First-principles data

Compound	Symmetry	Case	expt.	Method	Remark	net magnetization [μ_B/atom]
MnAgCuSiTe4	I-4, tetragonal	-	-	HSE06	-	0.6
cobalt platinum oxide CoPt3O6	Cmmm, orthorhombic	-	-	vdW-DF2	not the ground state	0.3
Tl2VF6	Fm-3m	-0.8% uniaxial strain along [111]	-	PBEsol	-	0.1
Ni-Au-Cu compound NiAuCu2	R3m, rhombohedral	-	-	N12	-	0.0
MnGaGe	P4/nmm	-2.4% uniaxial strain along [100]	unstrained MnGaGe (P4/nmm): net moment 0.553 μB/atom (at 4.2 K, from the saturation magnetisation)	LDA	-	0.7
tetragonal manganese mononitride	-	-3% uniaxial strain along [110]	-	AM05	-	0.0
vanadium iron antimonide VFeSb	P63/mmc, hexagonal	+1.5% uniaxial strain along [1-100]	-	r²SCAN	doubtful: the cells may be in different spin or electronic states, so their differences needn't come from the stated change	1.2
Co2Fe3	C2/m	+2.4% biaxial strain in the (001) plane, other dimensions held	-	r²SCAN	-	2.4
Cu3Au-type Pt3Mn	-	-	saturation moment per atom 1.03 μB (Cu3Au type, 77 K)	PBEsol+SOC	-	1.0
Ni-Co compound NiCo5	P2/m, monoclinic	-	-	HSE06	-	1.8
molybdenum lead oxide MoPbO2	C2/m, monoclinic	-	-	rVV10	-	0.0
Eu-Ag-Zn compound EuAg2Zn2	I4/mmm, tetragonal	-	-	PBEsol+U	-	1.5
NbCo2Zn	Fm-3m	-1.2% biaxial strain in the (001) plane	-	r²SCAN	-	0.3
Ti-Au compound TiAu2	I4/mmm, tetragonal	+1.2% biaxial strain in the (100) plane	-	HSE06	-	0.3
α-oxygen (O)	-	at 3 GPa	-	r2SCAN+D3(BJ)+SOC	-	1.0
Mn2Mo	I4/mmm	-	-	PBEsol	-	0.8